formula	space group	case	theory	remark	result	expt.
Zr2HfO6	P-31m	-	r2SCAN	without LO-TO splitting	highest-frequency Γ mode without LO–TO splitting 737 cm-1	-
Ag2SiSTe2	Cmc2_1	-	r2SCAN	without LO-TO splitting	highest-frequency Γ mode without LO–TO splitting 428 cm-1	-
Al2SeSCl2	P-1	-	r2SCAN+D3(BJ)	without LO-TO splitting	highest-frequency Γ mode without LO–TO splitting 571 cm-1	-
cubic Mg2Si	-	-1.2% uniaxial strain along [001]	PBEsol	-	strain energy Es 1.073 meV/atom; σ (uniaxial, tension positive) -1.355 GPa	-
NiAuIn	Imma	+3% uniaxial strain along [010]	MACE-MPA-0 (machine-learned potential)	-	mean atomic volume 19 A^3/atom	-
SnAg2BaS4	I222	-3.6% uniaxial strain along [010], other dimensions held	HSE06	-	average nearest-neighbor distance 2.521 Å; minimum distance from Sn to its nearest neighbors 2.386 Å; longest Sn bond length in the first coordination shell 2.386 Å	-
Lu2Sn2O7	Fd-3m	-	r2SCAN	-	a-axis lattice constant 10.30 Å; density 8.502 g/cc; average nearest-neighbor distance 2.095 Å	a = 10.292 Å (experimental value quoted from Denisova et al.)
Al6VHf	P4/mmm	-	HSE06	-	E_form -0.4 eV/atom	-
ordered Sr0.75Ca0.25O	Pm-3m	-1% uniaxial strain along [001]	HSE06	-	calculated band-gap energy 4.8 eV	-
Hf4ZrTiSn2	I4/mmm	-	r2SCAN	-	E_form -0.3 eV/atom	-
CuSi2P3	Imm2	at 12 GPa	PBEsol	-	mean atomic volume 16 A^3/atom	-
ordered Cs0.5Rb0.5CdSb	P4mm	-	PBEsol	-	mean atomic volume 34 A^3/atom	-
Sr2TeCl2	P-3m1	-	r2SCAN	-	lowest zone-center optical phonon frequency (negative if imaginary) 81.20 cm-1; orientation-averaged phonon thermal conductivity at 300 K 2.529 W/(m·K); κL perpendicular to c at 300 K 2.479 W/(m·K); lattice thermal conductivity κL along c at 300 K 2.631 W/(m·K); average κL at 300 K (isotopically pure) 2.548 W/(m·K)	-
Ba3P2O8	R-3m	+2.25% shear strain between [1-100] and [11-20]	r2SCAN	-	average nearest-neighbor distance 1.807 Å; minimum distance from P to its nearest neighbors 1.537 Å; longest P bond length in the first coordination shell 1.553 Å	-
Pb2Rh	Fm-3m	-	r2SCAN-L	-	mean atomic volume 25 A^3/atom	Pb2Rh (I4/mcm): volume 21.64 Å³/atom (diffraction)
ordered Mg0.8Zn0.2S0.4Te0.4Se0.2	Cm	-	BEEF-vdW	-	average electron effective mass 0.20 mₑ	-
TiZrNSe	P-6m2	-	LDA	doubtful: it includes the strain energy of another functional's geometry	E_form -1.7 eV/atom	-
NbCrBa2S6	Fm-3m	-	PBEsol	not the ground state	density of states within about 0.4 eV of the Fermi energy 0.414 states/eV per atom; spin polarization near EF 32.97 %; shear modulus (VRH average) 38.44 GPa; modulus of elasticity (Hill average) 99.43 GPa; C11 131.8 GPa; C12 54.27 GPa	-
BeRbK3Sb2	R3m	-	r2SCAN	-	E_form -0.5 eV/atom	-
NaGaS2	P-3m1	-	PBEsol	-	Debye temperature from elastic constants 382.7 K	-
CuRh4	I4/m	-	PET-OMat-S (machine-learned potential)	-	compression modulus 220 GPa	-
ordered Co2NiAl0.5In2.5	I4/mmm	-	r2SCAN	doubtful: the cells may be in different spin or electronic states, so their differences needn't come from the stated change	E_form 0.0 eV/atom	-
Na2MgSnSe4	I-4	-	r2SCAN+D3(BJ)-ATM	-	direction-averaged optical dielectric constant 4.456; long-wavelength refractive index n∞ averaged over polarisation directions 2.111; optical birefringence (extraordinary minus ordinary) 0.022	-
CdSrBaB2O6	Cm	-	PBEsol	-	Debye temperature from elastic constants 377.6 K	-